DFT results

- TiW₇ (Cmmm, orthorhombic), Ta at the W position (Ta_W) (site 1 of 4), 7.14% Ta: PBEsol density of states within about 0.4 eV of the Fermi level 0.598 states/eV per atom
- (100)-oriented Fe₂Co₄Ni surface (C2/m, monoclinic), 5.0 Å film: PBEsol work function 4.7 eV
- Mg₂AlN₂I (I4̄m2, tetragonal), neutral I vacancy (V_I), 30-atom cell: HSE03 calculated gap between filled and empty levels 0.471 eV, net spin moment of the cell 0.981 μB, largest spin moment on one atom 0.021 μB
- NaLi5Cl4Br2 (C2/m): LDA hole mass (harmonic mean over directions) 1.039 m_e, energy of mixing from Li3Cl2Br and Na3Cl2Br in the Immm structure 8.918 meV/atom
- SrPbHfTiO6 (Pmm2): PBEsol formation energy -3.0 eV per atom
- Hf₂Ti₃N₅ (R3̄m, rhombohedral), C at the N position (C_N) (next to 3 Hf and 3 Ti), 6.67% C: PBE density of states within about 0.4 eV of the Fermi level 0.372 states/eV per atom
- MnFeNi (P3m1), (11-20) surface, 4.9 Å film: PBE (remark: doubtful) density of states within about 0.2 eV of the Fermi level 1.693 states/eV per atom
- LaBi₂ (Cmce, orthorhombic): r2SCAN (remark: doubtful) density of states within about 0.4 eV of the Fermi level 0.401 states/eV per atom
- HfZr2S6 (P-3m1), (11-20) surface, 4.7 Å film: LDA surface energy 0.2 J/m²
- cubic perovskite KNbO₃: r2SCAN volume 13 Å³ per atom [experiment: KNbO3 (P4mm): volume 12.98 Å³/atom (diffraction)]
- AlBN₂ (P3m1, trigonal), Si at the B position (Si_B) (site 1 of 4), 25% Si: optB86b-vdW (remark: doubtful: the moment doesn't fit the electron count, so bands are partly filled on this k-mesh) net spin moment of the cell 0.851 μB, largest spin moment on one atom 0.115 μB
- (112̄0)-oriented SrCd₂PSb surface (P3m1, trigonal), 6.8 Å film: PBEsol ionization potential 4.1 eV